DFT results

When Be1 P2 Sn1 (Pna21, No. 33) is calculated with r²SCAN, the G-modulus is 55 GPa and the elastic modulus is 134 GPa.

When Zn2SiSe4 (I-4) is calculated with r2SCAN+rVV10, the G-modulus is 29 GPa and the elastic modulus is 74 GPa.

We ran r2SCAN+rVV10 on PbHfS3 (Cmcm) and found that its G-modulus is 34 GPa and its elastic modulus is 86 GPa.

When La1 Mo1 N3 (R3c, No. 161) is calculated with r²SCAN, the G-modulus is 49 GPa and the elastic modulus is 133 GPa.

We ran r2SCAN+U on Ca4Cu5O10 (Cmme) and found that its G-modulus is 45 GPa and its elastic modulus is 119 GPa.

We ran r²SCAN on Ru1 Ta1 (P4/mmm, No. 123) and found that its G-modulus is 80 GPa and its elastic modulus is 218 GPa. As measured, it has a Young's modulus of 250 GPa (L1_0).

We ran r2SCAN+rVV10 on Sc5Os2In4 (Pbam) and found that its G-modulus is 50 GPa and its elastic modulus is 128 GPa.

We ran r²SCAN on Al2 As4 Mg1 Si1 (P-42m, No. 111) and found that its G-modulus is 38 GPa and its elastic modulus is 97 GPa.

We ran r²SCAN on Ba7 Hf1 O21 Ti6 (R3, No. 146) and found that its G-modulus is 64 GPa and its elastic modulus is 164 GPa.

We ran r²SCAN on PbGdFeTiO6 (P21) and found that its G-modulus is 74 GPa and its elastic modulus is 191 GPa.

We ran r2SCAN+rVV10 on Al1 N1 Nd2 O5 Ti1 (P21/m, No. 11) and found that its G-modulus is 123 GPa and its elastic modulus is 309 GPa.

When Ca5Ni2In (I4/mcm) is calculated with r²SCAN, the G-modulus is 19 GPa and the elastic modulus is 48 GPa.

We ran r²SCAN on H4 Lu2 O2 Sr1 (P-3m1, No. 164) and found that its G-modulus is 47 GPa and its elastic modulus is 118 GPa.

When As5 Cd1 Cu1 Ge3 (P1, No. 1) is calculated with r2SCAN+rVV10, the G-modulus is 37 GPa and the elastic modulus is 95 GPa.

When LiFe2Ga2RhO8 (P43212) is calculated with r2SCAN+U, the G-modulus is 74 GPa and the elastic modulus is 196 GPa.

We ran r2SCAN+rVV10 on Ca7 Cl28 Ge4 (P-1, No. 2) and found that its G-modulus is 5 GPa and its elastic modulus is 14 GPa.

When Ir1 O4 Sn1 (Cmmm, No. 65) is calculated with r²SCAN, the G-modulus is 89 GPa and the elastic modulus is 236 GPa.

When Ag1 B1 Se2 (Pna21, No. 33) is calculated with r²SCAN, the G-modulus is 25 GPa and the elastic modulus is 68 GPa.

When Cl5 Hg2 Tl1 (P21/m, No. 11) is calculated with r2SCAN+rVV10, the G-modulus is 6 GPa and the elastic modulus is 15 GPa.

We ran r2SCAN+U on Ba1 Co1 O6 Te1 (P312, No. 149) and found that its G-modulus is 46 GPa and its elastic modulus is 120 GPa.

We ran r2SCAN+rVV10 on Lu1 Na2 S2 (P-3m1, No. 164) and found that its G-modulus is 16 GPa and its elastic modulus is 39 GPa.

When Na3 O8 Ti4 (R-3m, No. 166) is calculated with r²SCAN, the G-modulus is 61 GPa and the elastic modulus is 154 GPa.

We ran GGA-PBEsol on Nb5 Sc1 Sn2 (P-4m2, No. 115) and found that its G-modulus is 41 GPa and its elastic modulus is 114 GPa.

When Be1 Cu1 (P63/mmc, No. 194) is calculated with r²SCAN, the G-modulus is 84 GPa and the elastic modulus is 211 GPa.

We ran r2SCAN+rVV10 on As2 Ca1 Ga2 Si2 (R-3m, No. 166) and found that its G-modulus is 52 GPa and its elastic modulus is 127 GPa.

We ran r²SCAN on Au4 Ba1 Ca1 (P6/mmm, No. 191) and found that its G-modulus is 18 GPa and its elastic modulus is 49 GPa.

We ran r²SCAN on B3 Ge1 K1 (R-3m, No. 166) and found that its G-modulus is 78 GPa and its elastic modulus is 183 GPa.

We ran r2SCAN+D4 on C2H6B2F2 (P-1, No. 2) and found that its G-modulus is 4 GPa and its elastic modulus is 11 GPa.

We ran r²SCAN on inverse spinel MgGa2O4 (P4122, No. 91) and found that its G-modulus is 101 GPa and its elastic modulus is 259 GPa.

We ran r2SCAN+rVV10 on O8 Sn1 Ti3 (Immm, No. 71) and found that its G-modulus is 110 GPa and its elastic modulus is 284 GPa.

We ran r2SCAN+U on α-MnTe (P63/mmc, No. 194) and found that its G-modulus is 23 GPa and its elastic modulus is 61 GPa. In the lab, MnTe (F-43m) shows a Young's modulus of 34 GPa (film, nanoindentation on the).

We ran r2SCAN+rVV10 on In1 O6 Sb3 (P21/c, No. 14) and found that its G-modulus is 35 GPa and its elastic modulus is 83 GPa.